## Ti₄PbSb (space group P6̄m2)
SevenNet-l3i5 (machine-learned potential) results
remark: without LO-TO splitting
highest zone-center phonon: 249 cm-1

## Fr₈ZrTiTe₈ (space group Amm2)
HSE06 results
formation energy: -1.1 eV/atom

## MgCd₂Sc₆Pb₃ (space group C2/m)
PBEsol results
theoretical band gap: 0.0 eV

## MgSnSSe (space group P6₃mc)
vdW-DF-cx results
theoretical band gap: 1.2 eV

## TiPo (space group P6₃/mmc)
r²SCAN results
remark: without LO-TO splitting
highest zone-center phonon: 212 cm-1

## TiSn₂S₃Se₃ (space group R3), +1% uniaxial strain along [11-20]
PET-OMat-S+D3(BJ) (machine-learned potential) results
volume: 23 Å³/atom

## WO3 (space group P4/nmm), +4.5% shear strain between [100] and [001]
vdW-DF3-opt2 results
remark: doubtful
hole mass (harmonic mean over directions): 1.675 m_e

## Ga₂AlPAs₂ (space group Imm2)
r²SCAN results
lattice constant a: 3.961 Å
lattice constant b: 11.88 Å
lattice constant c: 5.598 Å
density: 4.378 g/cm³
mean distance to the nearest neighbour: 2.398 Å

## CsRbLaRuO₆ (space group F4̄3m)
r²SCAN results
volume: 16 Å³/atom

## Mg₂SnO₄ (space group C2/m), -0.75% uniaxial strain along [100]
HSE06 results
electron effective mass: 0.32 m_e

## B20 CrSi, +3% biaxial strain in the (111) plane
PET-OMAD-S (machine-learned potential) results
volume: 12 Å³/atom
measured: unstrained CrSi (P213): volume 12.33 Å³/atom (diffraction)

## Cs₂InSb (space group P2₁/m), -0.5% uniaxial strain along [010]
HSE06 results
volume: 50 Å³/atom

## wurtzite InN (space group P63mc), +0.75% biaxial strain in the (0001) plane
r²SCAN results
volume: 16 Å³/atom
measured: unstrained InN (P63mc): volume 15.39 Å³/atom (diffraction)

## LaRhTl₄Si₂ (space group P4/mmm)
PET-MAD-S 1.6 (machine-learned potential) results
remark: doubtful: it relaxed to a cell whose proportions differ from the given one's by over 8%
lowest optical phonon at the zone centre (negative if imaginary): 36.44 cm⁻¹

## Cr₄Ru (space group I4/m), -2% biaxial strain in the (100) plane
PBEsol+DMFT results
theoretical band gap: 0.0 eV

## Pb4SSe2Te (space group P4/mmm)
MACE-MPA-0 (machine-learned potential) results
volume: 31 Å³/atom